DFT results

* orthorhombic AlAuS2 (Pccm): rev-vdW-DF2 (remark: without LO-TO splitting) maximum zone-center phonon frequency (no LO-TO splitting) 496 cm^-1
* scheelite-type WCaO4, +1.5% strain applied along the [001] axis: r2SCAN (remark: without LO-TO splitting) maximum zone-center phonon frequency (no LO-TO splitting) 925 cm^-1; vs measured: unstrained WCaO4 (scheelite, I41/a): highest zone-centre phonon 912 cm⁻¹ (quoted from earlier observation)
* trigonal Zn2Cu2LaBa (P-3m1): PBEsol (remark: without LO-TO splitting) maximum zone-center phonon frequency (no LO-TO splitting) 161 cm^-1
* A15 AuTa3, -0.5% strain applied along the [001] axis: HSE12s (remark: without LO-TO splitting) maximum zone-center phonon frequency (no LO-TO splitting) 254 cm^-1
* hexagonal Ga2CuMg6 (P-62m): PET-OMat-S (machine-learned potential) (remark: without LO-TO splitting) maximum zone-center phonon frequency (no LO-TO splitting) 256 cm^-1
* tetragonal Ti2Hf2O (P4/mmm), +2% uniaxial deformation along [110], cell otherwise fixed: PBEsol (remark: without LO-TO splitting) maximum zone-center phonon frequency (no LO-TO splitting) 484 cm^-1
* NiTe (R-3m): r2SCAN+rVV10 (remark: without LO-TO splitting) maximum zone-center phonon frequency (no LO-TO splitting) 248 cm^-1
* tetragonal TaSiP (P4/nmm): MACE-MPA-0 (machine-learned potential) (remark: without LO-TO splitting) maximum zone-center phonon frequency (no LO-TO splitting) 308 cm^-1